{"formula": "trigonal Ni2GaAl2", "sg": "P3m1", "case": "spin-orbit: if heavy", "xc": "r2SCAN meta-GGA", "minimum over directions of the phonon-limited resistivity ρ at 300 K (r2SCAN, with SOC correction if any) [μΩ cm]": 5.00, "r2SCAN electrical resistivity anisotropy ratio (max/min, including any SOC correction)": 1.31, "phonon-limited resistivity at 77 K from the Ziman formula (r2SCAN, including any spin-orbit correction) [μΩ cm]": 0.54, "(1/ρ)(dρ/dT) of the phonon-limited resistivity at 300 K in r2SCAN with any SOC correction [% per K]": 0.395, "electron Drude lifetime τ_D at T = 300 K from r2SCAN, with spin–orbit correction if any [fs]": 30.0, "plasma frequency ω_p (r²SCAN, with any spin-orbit correction) [eV]": 5.48}
{"formula": "tetragonal TaWN", "sg": "P4/nmm", "xc": "r2SCAN meta-GGA", "magnetization M [μB per atom]": 0.00}
{"formula": "hexagonal Ni2InGa", "sg": "P6_3/mmc", "xc": "r2SCAN meta-GGA", "formation enthalpy [eV per atom]": -0.29}
{"formula": "monoclinic Na7BiMg2HgTeO12", "sg": "P2", "xc": "r2SCAN meta-GGA", "formation enthalpy [eV per atom]": -1.74}
{"formula": "cubic Y4PtGa12", "sg": "Im-3m", "xc": "r2SCAN meta-GGA", "G-modulus [GPa]": 62, "Young's modulus (Y) [GPa]": 150}
{"formula": "Mg2CoH6", "sg": "Fm-3m", "xc": "r2SCAN meta-GGA", "transparency bandwidth above the lowest plasmon energy [eV]": 0.00, "hyperbolic bandwidth [eV]": 0.00, "chroma C*": 33, "CIELAB L*": 43, "color coordinate a*": 33, "b* value": -1}
{"formula": "rhombohedral ScWN3", "sg": "R3c", "xc": "r2SCAN meta-GGA", "clamped-ion permittivity ε_∞ computed with the r2SCAN functional": 11.28}
{"formula": "orthorhombic As2TeS", "sg": "Imm2", "xc": "HISS", "calculated E_g (HISS) [eV]": 0.13, "calculated HISS minimum direct gap minus fundamental gap [eV]": 0.00}
{"formula": "ScTi2N3", "sg": "Immm", "xc": "r2SCAN meta-GGA", "room-temperature resistivity [μΩ cm]": 18.8}
{"formula": "orthorhombic HfO2", "sg": "Pbcn", "case": "compare: structure", "xc": "DFT-LDA", "LDA equilibrium volume [Å³ per atom]": 11.82, "energy of formation ΔE_f (DFT-LDA) [eV per atom]": -3.811, "expt.": "HfO2 (P21/c): volume 11.53 Å³/atom (diffraction); HfO2 (monoclinic, P21/c): formation enthalpy -1144.7 kJ/mol, or -3.9547 eV/atom (298 K)"}
{"formula": "Pu2C3-type Th2C3", "xc": "r2SCAN meta-GGA", "G-modulus [GPa]": 87, "Young's modulus (Y) [GPa]": 219}
{"formula": "orthorhombic AgSCN", "xc": "HSE06 hybrid DFT", "calculated VBM–CBM gap [eV]": 3.55, "expt.": "AgSCN (C2/c): band gap 3.4 eV (powder, nanostructure, diffuse reflectance)"}
{"formula": "delta-LiAlO2", "xc": "HSE06 hybrid DFT", "calculated E_g (direct) [eV]": 8.32}
{"formula": "trigonal CuScTe2", "sg": "P3m1", "case": "temperature: 300", "xc": "r2SCAN meta-GGA", "c-axis phonon thermal conductivity κ_ph at T = 300 K (Boltzmann transport equation, r²SCAN meta-GGA) [W m⁻¹ K⁻¹]": 3.09}
{"formula": "orthorhombic Rb2NiAs2", "sg": "Cmcm", "xc": "HSE06 with spin-orbit coupling", "offset of the lowest direct bandgap above the fundamental bandgap (HSE06 hybrid functional with spin–orbit interaction) [eV]": 0.04, "E_g(HSE06) − E_g(HSE06+SOC) [eV]": 0.00}
{"formula": "rhombohedral HfZrC2", "sg": "R-3m", "xc": "r2SCAN meta-GGA", "G-modulus [GPa]": 183, "Young's modulus (Y) [GPa]": 437}